DFT results

Crystal & Symmetry & measured & Functional & V/N [A^3/atom] \\
\hline
CuAlCl4 & P-42c & CuAlCl4 (Pna21): volume 25.06 Å³/atom (293 K, diffraction) & r2SCAN & 24.6 \\
trigonal As2Ga2Te5 & P-3m1 & - & r²SCAN+rVV10 & 26.9 \\
Re7B3 & P63mc & - & r2SCAN & 11.9 \\
tetragonal Se4SnTeTl2 & I4/mcm & - & r²SCAN+rVV10 & 28.6 \\